Q: What does HSE06 hybrid DFT give for BaSrPdO3 (space group Imm2)?
A: The calculated direct gap Eg^dir is 2.29 eV.

Q: What does HSE06 hybrid DFT give for NBBF (space group No. 155)?
A: The calculated direct gap Eg^dir is 7.94 eV.

Q: What does HSE06 hybrid DFT give for tin(II) bromide (space group No. 62)?
A: The calculated direct gap Eg^dir is 3.17 eV.
Experiment gives it a band gap of 3.4 eV (powder, 300 K, diffuse reflectance).

Task: estimate the vdW-DF2 result for chlorotrifluorosilane (space group No. 4).
Answer: calculated direct gap Eg^dir 5.88 eV

Q: What does HSE06 hybrid DFT give for LaBe2H7 (space group No. 4)?
A: The calculated direct gap Eg^dir is 4.76 eV.

Task: estimate the r2SCAN meta-GGA result for RbPbVO4 (space group No. 2) (spin polarization neglected).
Answer: calculated direct gap Eg^dir 3.76 eV

Task: estimate the HSE06 hybrid DFT result for NaIn2Cl3 (space group I4/mmm).
Answer: calculated direct gap Eg^dir 2.82 eV

Task: estimate the HSE06 hybrid DFT result for Cs3SbS2F4 (space group No. 2).
Answer: calculated direct gap Eg^dir 2.55 eV

Task: estimate the r2SCAN+U result for Al3MoO6 (space group R32).
Answer: calculated direct gap Eg^dir 3.06 eV

Q: What does DFT (PBE) give for Cs2NiCl4 (space group I4/mmm)?
A: The calculated direct gap Eg^dir is 1.20 eV.

Q: What does HSE06 hybrid DFT give for Cs6GaSb3 (space group P21/m)?
A: The calculated direct gap Eg^dir is 1.35 eV.

Task: estimate the DFT (PBEsol) result for CsRb2BiF6 (space group R3).
Answer: calculated direct gap Eg^dir 4.91 eV

Q: What does HSE06 hybrid DFT give for Ba2ScUO6 (space group No. 225)?
A: The calculated direct gap Eg^dir is 3.94 eV.

Q: What does HSE06 hybrid DFT give for lutetium tellurate (space group No. 41)?
A: The calculated direct gap Eg^dir is 2.69 eV, the density ρ is 8.37 g/cc and the energy relative to the most stable decomposition products is 115 meV atom⁻¹.

Q: What does r2SCAN+U+rVV10 give for NiMnF6 (space group No. 148)?
A: The calculated direct gap Eg^dir is 2.99 eV.

Task: estimate the r2SCAN+U result for yttrium chromate(V) (space group No. 141).
Answer: calculated direct gap Eg^dir 0.62 eV